First-principles data

Sn6GeO8 (P63mc), V_O^0 center (site 3 of 4), 30-atom simulation cell by DD-r²SCANH -> theoretical width of the largest electronic gap close to E_F 1.965 eV, theoretical E_gap (HOMO-LUMO) 1.965 eV
Ge3Si7 (I-4m2) by HLE16 -> theoretical width of the largest electronic gap close to E_F 1.282 eV, theoretical E_gap (HOMO-LUMO) 1.282 eV; vs experiment: Si0.7Ge0.3 (alloy, amorphous): optical gap 1.5 eV (film, hydrogenated (a-SiGe:H), Tauc plot)
2H-MoSe2 (P63/mmc) by r²SCANh -> theoretical width of the largest electronic gap close to E_F 1.423 eV, theoretical E_gap (HOMO-LUMO) 1.423 eV; vs experiment: band gap 1.1 eV (2H, bulk, indirect)
Ruddlesden–Popper Li2SrTa2O7 (I4/mmm), F_O center (5-fold site), site fraction 1/14 by MGGAC -> theoretical width of the largest electronic gap close to E_F 3.023 eV, theoretical E_gap (HOMO-LUMO) 0.000 eV; vs experiment: undoped Li2SrTa2O7 (I4/mmm): band gap 3.9 eV (powder, diffuse reflectance)